CrTaC2 [P4/mmm] / PBE / net magnetic moment: 0.54 μB per atom
LiPrTl2 [R-3m] / PBE / lattice constant a: 5.318 Å / lattice constant c: 12.98 Å / density: 8.723 g/cm³ / mean distance to the nearest neighbour: 3.241 Å / shortest distance from Li to its first shell of neighbours: 3.237 Å / longest distance from Li to its first shell of neighbours: 3.258 Å
CoPt [P63/mmc], spins alternating (10-10) planes / TPSS (remark: doubtful: it includes the strain energy of another functional's geometry) / energy relative to the ferromagnetic start: 214.2 meV per Co atom
InBN2 [R-3m] / HSE06@PBE / calculated band gap: 1.09 eV
Ni2Pd [Immm], +2% (010) biaxial strain, out-of-plane dimension fixed / PBEsol / mean distance to the nearest neighbour: 2.538 Å / shortest distance from Pd to its first shell of neighbours: 2.586 Å / longest distance from Pd to its first shell of neighbours: 2.657 Å
ZrS2 [Pca21] / PET-OMAD-S (machine-learned potential) / bulk modulus: 92 GPa [experiment: ZrS2 (P-3m1): bulk modulus 32.7 GPa (powder, synchrotron XRD without pressure medium)]
W3TaS4Se4 [P3m1], uniaxial strain ε = -1.5% along [1-100] / PBE+D3(BJ) / volume: 18.8 Å³ per atom
Hf4SSe6Te [P3m1] / PBEsol+SOC / calculated band gap: 0.00 eV
ScCd2SbO6 [Fm-3m] / PBE / formation energy: -1.60 eV per atom
TiZrPb2O6 [I4mm], biaxially strained by +1.5% in the (001) plane / PBEsol / lattice constant a: 5.754 Å / lattice constant c: 8.157 Å / density: 7.988 g/cm³ / mean distance to the nearest neighbour: 2.065 Å / shortest distance from Zr to its first shell of neighbours: 1.956 Å / longest distance from Zr to its first shell of neighbours: 2.264 Å
Hf5S6Se4 [P3m1] / PBE+D3(BJ) / lattice constant a: 3.650 Å / lattice constant c: 29.39 Å / density: 6.861 g/cm³ / mean distance to the nearest neighbour: 2.584 Å
Ga4O4TeSe [Cmmm] / SevenNet-l3i5 (machine-learned potential) (remark: without LO-TO splitting) / highest zone-center phonon frequency: 539 cm⁻¹
trigonal Se [P3221], -1.6% biaxial strain in the (10-10) plane / vdW-DF-cx / energy relative to the unstrained cell: 2.727 meV/atom / mean in-plane stress, positive in tension: -1.078 GPa
PtNi3Pb4 [R3m] / MACE-MPA-0 (machine-learned potential) (remark: without LO-TO splitting) / highest zone-center phonon frequency: 148 cm⁻¹
Sn2AuRhZr2 [R3m] / PW91 / mean electron effective mass: 0.99 electron masses
Sb4SSe2Te3 [Cm] / PET-OMAD-S+D3(BJ) (machine-learned potential) / volume: 26.7 Å³ per atom
InSc2Y3N6 [P2/m], uniaxial strain ε = -0.75% along [100] / PET-OMat-S+D3(BJ) (machine-learned potential) / energy relative to the unstrained cell: 0.666 meV/atom / uniaxial stress, positive in tension: -2.138 GPa
TiVI6 [P-31m], -0.5% uniaxial strain along [0001] / r²SCAN+rVV10 / largest spin moment on one atom: 2.346 μB
Al12MoWTa2 [Pmmm] / PBEsol / calculated band gap: 0.00 eV
Mo3WN4 [P-3m1] / LDA / volume: 9.7 Å³ per atom
γ-CuTi [P4/nmm] / AM05 / density of states within about 0.2 eV of the Fermi level: 0.592 states/eV per atom / mean Fermi velocity: 3.785 10⁵ m/s
BiTeF [P63mc] / PBE+D3(BJ) / elastic constant C13: 21.56 GPa / elastic constant C33: 38.52 GPa / elastic constant C44: 2.74 GPa / Poisson's ratio (Hill average): 0.376
WSeTe [P-6m2], biaxially strained by +3% in the (0001) plane / vdW-DF-cx (remark: doubtful: the gap is so narrow that the bands may be inverted) / hole mass (harmonic mean over directions): 0.722 m_e
CoFe2 [Fmmm], biaxially strained by -0.75% in the (010) plane / PET-OMat-S (machine-learned potential) / volume: 11.3 Å³ per atom
WS3 [P4/nmm] / LDA / lowest optical phonon at the zone centre (negative if imaginary): -96.00 cm⁻¹
ZnGeS2 [R-3m] / LDA (remark: doubtful: it includes the strain energy of another functional's geometry) / formation energy: -0.47 eV per atom
Si7C6Ge [R3m], under 8 GPa / rev-vdW-DF2 (remark: doubtful: the cell's symmetry or starting geometry may have kept it from a lower structure) / change in volume: -8.217 %
AlSrP [P4/nmm] / PBEsol / density of states within about 0.2 eV of the Fermi level: 0.222 states/eV per atom
Au2Na [Fd-3m], -1.5% (001) biaxial strain, out-of-plane dimension fixed / PBE / density of states at the Fermi level: 0.232 states/eV per atom / energy relative to the unstrained cell: 4.882 meV/atom / mean in-plane stress, positive in tension: -2.625 GPa
2H-SiC [P63mc] / PBE / formation energy: -0.27 eV per atom [experiment: SiC (3C, F-43m): formation enthalpy -62.7 kJ/mol (298 K)]
GeSb2Se2Te2, sheet, uniaxially strained in-plane by -2%, normal to a shortest lattice vector / r2SCAN (remark: doubtful) / mean electron effective mass: 0.15 electron masses
GaAlLa2O6 [R-3] / PBEsol / calculated smallest direct gap: 4.417 eV